First-principles data

Crystal & Symmetry & System & Functional & Electron effective mass m* [m_0] & measured \\
\hline
rock-salt AgCl & - & - & DFT (PBE) & 0.27 & electron mass 0.302 m_e \\
SnGe2SiO8 & Pmmm & +1% uniaxial strain along [010] & DFT (PBE) & 0.23 & - \\